Computed values

formula, space group, system, theory, remark, result, expt.
orthorhombic C1 N1 Nb1 W1, Pmma, biaxially strained by -1.5% in the (001) plane, PBEsol, -, DOS near EF (about ±0.2 eV) 0.232 states/eV per atom; strain energy per atom 11.02 meV per atom; average in-plane stress (σxx + σyy)/2 (tensile > 0) -11.46 GPa, -
tetragonal Cl4 Cs1 In1, P4_2/nmc, biaxially strained by -2.25% in the (001) plane, PET-OMat-S (machine-learned potential), -, strain energy per atom 1.799 meV per atom; average in-plane stress (σxx + σyy)/2 (tensile > 0) -0.337 GPa, -
trigonal Br2 V1, P-3m1, lattice fixed to that of VI2, PBE+U, -, largest local magnetic moment (spin contribution) 2.667 μB, -
hexagonal Ag4 Al5 Cu1, P-6m2, 4.5 GPa, PBEsol, -, cell volume per atom 15.1 Å³/atom, -
trigonal Al3 As1 P2, P3m1, -, PBE, -, cell volume per atom 21.7 Å³/atom, -
trigonal Cd1 Cl1 Hg1 Sb1, P3m1, 0.5 GPa, PBE, -, DOS near EF (about ±0.2 eV) 0.223 states/eV per atom, -
Chevrel-phase NaMo6Se8, -, biaxially strained by -1.2% in the (0001) plane, PBEsol, -, strain component in the direction normal to (0001) 0.656 %, -
WReS4, Cm, -, PBE+D3(BJ), -, cell volume per atom 17.2 Å³/atom, -
hexagonal Mo1 Sn2, P6_222, -, SevenNet-l3i5 (machine-learned potential), doubtful: it relaxed to a cell whose proportions differ from the given one's by over 8%; without LO-TO splitting, highest optical phonon frequency at Γ 183 cm-1, -
rhombohedral Al1 C1 Nb1 Ti1, R3m, lattice fixed to that of TiNbCSi, PBEsol, -, DOS near EF (about ±0.2 eV) 0.340 states/eV per atom; mean Fermi speed 3.388 10⁵ m/s, -
hexagonal Lu1 Pt1 Sn1, P-62m, biaxially strained by +3% in the (0001) plane, SCAN, -, DOS near EF (about ±0.2 eV) 0.284 states/eV per atom, -
cubic As1 Sn1, Fm-3m, lattice fixed to that of SnP, PET-MAD-S 1.6 (machine-learned potential), -, polycrystalline longitudinal elastic wave velocity vl 4.637 km s⁻¹; transverse sound velocity vt of the polycrystalline aggregate 2.253 km s⁻¹; θD from elastic constants 271.6 K, "unstrained As1 Sn1 (Fm-3m): Debye temperature 204 K (single crystal, calorimetric, T^3 term of low-temperature specific heat)"
monoclinic Hf2 S6 Zr1, C2/m, biaxially strained by -1.5% in the (001) plane, PET-OMat-S+D3(BJ) (machine-learned potential), -, cell volume per atom 21.1 Å³/atom, -
hexagonal Te1 Zn1, P6_422, biaxially strained by +2.25% in the (0001) plane, LDA, -, min. optical phonon freq. at Γ (imag. as negative) 42.31 cm-1, -
monoclinic Cd7 S1 Se2 Te4, Cm, -, PBE0, -, theoretical Eg 1.78 eV, -
rhombohedral Ga1 S3 Y1, R3c, 0.5 GPa, PET-OMAD-S (machine-learned potential), -, VRH shear modulus G 23.76 GPa; aggregate Young's modulus Y (VRH) 63.78 GPa; elastic tensor component C11 115.5 GPa; elastic tensor component C12 63.11 GPa; elastic tensor component C13 50.08 GPa; elastic tensor component C33 73.47 GPa, -
tetragonal N2 Nb1 Ti1, P4/mmm, -, PBE, -, formation energy -1.36 eV atom⁻¹, -
orthorhombic C1 Ge2 Si1, Pmm2, -, PBE, -, cell volume per atom 16.3 Å³/atom, -
cubic Cd1 Ir3 N1, Pm-3m, -, PET-OMat-S (machine-learned potential), -, cell volume per atom 14.3 Å³/atom, -
tetragonal La1 P2 Ru2, I4/mmm, -, SevenNet-0 (machine-learned potential), -, cell volume per atom 17.9 Å³/atom, -
trigonal Pt1 S2 Se2 Sn1, P-3m1, -, LAK, -, harmonic average of the effective mass of holes over crystal directions 0.802 mₑ, -
Fe3CoB2, Fmm2, -, PBEsol, -, DOS near EF (about ±0.2 eV) 0.722 states/eV per atom; spin polarization near EF 1.70 %; largest local magnetic moment (spin contribution) 1.724 μB, -
In3GaSbAs3, Pmm2, -, r2SCAN, -, density 5.514 g/cc; average distance from each atom to its closest neighbor 2.618 Å; a-axis lattice constant 4.310 Å; lattice constant b 4.335 Å; c 12.26 Å; average nearest-neighbor distance at the 4-coordinate Sb site 2.718 Å, -
monoclinic Al1 La2 O6 Y1, Pm, -, PBE, -, cell volume per atom 17.2 Å³/atom, -
tetragonal Be2 S1 Te1, P-4m2, -, AM05, -, formation energy -0.52 eV atom⁻¹, -
TiCrN2, Fd-3m, -, PET-OMat-S (machine-learned potential), -, cell volume per atom 9.1 Å³/atom, -
monoclinic Al5 Co2 Cu1 Mn1 Pt1, Pm, -, TPSS, -, theoretical Eg 0.00 eV, -
alpha-MoSi2, I4/mmm, "ε_[001] = -2.4%, uniaxial", PET-MAD-S 1.6 (machine-learned potential), -, cell volume per atom 13.0 Å³/atom, unstrained MoSi2 (I4/mmm): volume 13.42 Å³/atom (diffraction)
H4MgCdO4, C2/m, -, HSE06@PBE, -, theoretical Eg 4.07 eV, -
Ca2SnTiO6, Pmm2, -, r2SCAN, -, cell volume per atom 12.5 Å³/atom, -
SnSi7C8, R3m, "+1% biaxial strain in the (0001) plane, other dimensions held", GFN1-xTB (tight binding), -, electron band mass 0.71 mₑ, -
rhombohedral Al1 In1 N4 Sc2, R-3m, "ε_[0001] = +2%, uniaxial", PBEsol, -, εs 39.2, -